Calculated properties

| Crystal | Space group | Theory | Result | lab value |
|---|---|---|---|---|
| trigonal Cl2O3Si2 | No. 150 | optB86b-vdW | calculated least direct gap 5.64 eV | - |
| rhombohedral AuCrS2 | No. 166 | DFT (PBE) | calculated least direct gap 0.84 eV | - |
| tetragonal Li2Mn2O3 | No. 119 | hybrid DFT (HSE06) | calculated least direct gap 3.22 eV | - |
| monoclinic Ag2NaS3Sb | No. 9 | hybrid DFT (HSE06) | calculated least direct gap 2.56 eV | - |
| tetragonal AsClMnNa2 | No. 129 | DFT (PBE) | calculated least direct gap 0.49 eV | - |
| orthorhombic FInO | No. 65 | hybrid DFT (HSE06) | calculated least direct gap 2.83 eV | - |
| hexagonal BrINi | No. 186 | hybrid DFT (HSE06) | calculated least direct gap 2.68 eV | - |
| orthorhombic FISn | No. 62 | hybrid DFT (HSE06) | calculated least direct gap 3.38 eV | - |
| O2Ti-B | - | DFT (r2SCAN) | calculated least direct gap 3.39 eV | O2Ti (anatase, I41/amd): smallest direct gap 3.5 eV |
| LuOI | P4/nmm | hybrid DFT (HSE06) | calculated least direct gap 4.64 eV | - |
| tetragonal BaBiClO2 | No. 123 | hybrid DFT (HSE06) | calculated least direct gap 3.18 eV | BaBiClO2 (Cmcm): band gap 3.71 eV (powder, UV-vis diffuse reflectance) |
| Li3TlO3 | P-31m | hybrid DFT (HSE06) | calculated least direct gap 3.17 eV; density 6.10 g/cm³; energy above competing phases 84 meV/atom | - |